DFT results

| Compound | Symmetry | Case | experiment | Functional | Remark | Result |
|---|---|---|---|---|---|---|
| YPdSn | F-43m | - | - | DFT-r2SCAN | - | lowest zone-center optical phonon frequency (negative if imaginary) 121.0 cm^-1 |
| CuGaHfTiO6 | R3, no. 146 | - | - | DFT-r2SCAN | - | formation energy from the elements -2.58 eV per atom |
| WTa | P21/m | - | - | DFT-r2SCAN | - | density of states N(E) averaged over approximately EF ± 0.2 eV 0.743 states/eV per atom; average Fermi velocity 5.629 10⁵ m/s |
| CuFeSe2 | P-42m | - | - | DFT-PBEsol | not the ground state | formation energy from the elements -0.11 eV per atom |
| layered perovskite Sr2TiO4 | - | - | volume = 13.58 Å³/atom (diffraction) | rigid-ion Morse (force field) | - | mean atomic volume 13.8 Å^3/atom |
| B2 TiRu | Pm-3m | - | - | SevenNet-l3i5 (machine-learned potential) | - | incompressibility 241 GPa |
| Cd2Mn3O8 | C2/m | +1.5% biaxial strain in the (010) plane | - | DFT (LDA) | - | magnetic moment per atom 0.69 μ_B/atom |
| Ti5MoIr6 | Pm, no. 6 | under biaxial strain of +1.5% in the (010) plane | - | r2SCAN+D3(BJ)-ATM | - | density of states N(E) averaged over approximately EF ± 0.4 eV 0.641 states/eV per atom |
| CsCrP2Te7 | C2, no. 5 | uniaxial strain ε = +1% along [100] | - | DFT-PBE | - | maximum first-shell bond length around chromium 2.758 angstrom; avg. transverse strain εT -0.360 % |
| NaCrO2 | C2/m | +3% biaxial strain in the (001) plane | - | DFT (LDA) | - | theoretical energy band gap 1.18 eV |
| MgCoO2 | R-3m, no. 166 | - | - | MACE-MPA-0 (machine-learned potential) | - | c44 66.42 GPa; ν (Hill average) 0.289; longitudinal sound velocity vl (polycrystalline) 7.273 km s⁻¹; vt (polycrystal) 3.964 km s⁻¹; Debye temperature (elastic) 612.9 K |
| CdZnTe2 | P-4m2, no. 115 | uniaxial strain ε = -1% along [100] | - | DFT-PBEsol | - | lattice parameter c 6.359 angstrom; density 5.828 g/cm3; avg. NN distance rNN 2.680 angstrom; minimum first-shell distance around Cd 2.792 angstrom; maximum first-shell bond length around cadmium 2.794 angstrom; avg. transverse strain εT 0.311 % |
| CaCd2As2 | P-3m1, no. 164 | - | - | HSE06@PBE | - | theoretical direct band gap 0.810 eV |
| Ti2CS | P6_3/mmc, no. 194 | - | band gap = 0 eV (MAX phase, a metal, no gap) | WC | - | theoretical energy band gap 0.00 eV |
| Cu2ZnO4 | I4_1/a, no. 88 | under biaxial strain of -1% in the (110) plane | - | DFT-PBEsol | - | theoretical energy band gap 0.00 eV |
| CaTiO3 | Pm-3m | on the lattice of SrTiO3 | CaTiO3 (perovskite, Pnma): bulk modulus = 177 GPa (isotropic aggregate) | PET-OMAD-S+D3(BJ) (machine-learned potential) | - | incompressibility 162 GPa |
| AlBN2 | P3m1, no. 156 | under biaxial strain of -3% in the (0001) plane | - | PET-OMAD-S (machine-learned potential) | without LO-TO splitting | ω_max(Γ) 1172 cm^-1 |
| LiZnP | F-43m, no. 216 | - | a = 5.78 Å (antifluorite type) | DFT-PBEsol | - | cell length a 5.662 angstrom; density 3.781 g/cm3; avg. NN distance rNN 2.452 angstrom; minimum first-shell distance around Zn 2.452 angstrom; maximum first-shell bond length around zinc 2.452 angstrom |
| Heusler Ni2ZnGe | - | under an applied pressure of 3 GPa | - | DFT-PBEsol | - | lowest zone-center optical phonon frequency (negative if imaginary) 158.0 cm^-1 |
| LaFeS3 | Pm-3m, no. 221 | - | - | AM05 | - | magnetic moment per atom 0.53 μ_B/atom |
| NaLi3H4 | Pmmm, no. 47 | - | - | SevenNet-0+D3(BJ) (machine-learned potential) | - | formation energy from the elements -0.40 eV per atom |
| ZnCl2 | Pna21 | - | - | HSE06@PBE | - | theoretical energy band gap 5.43 eV |
| HfZr3O8 | Amm2, no. 38 | under biaxial strain of -3% in the (001) plane | - | DFT-r2SCAN | - | cell length a 3.485 angstrom; b-axis length 6.968 angstrom; lattice parameter c 10.59 angstrom; density 7.493 g/cm3; avg. NN distance rNN 2.038 angstrom; minimum first-shell distance around Zr 2.041 angstrom |
| RbFe2O6 | Fd-3m, no. 227 | - | - | RPBE | - | density of states N(E) averaged over approximately EF ± 0.4 eV 0.396 states/eV per atom; spin polarization around the Fermi energy -37.51 %; maximum spin magnetic moment on a single atom 2.153 μB |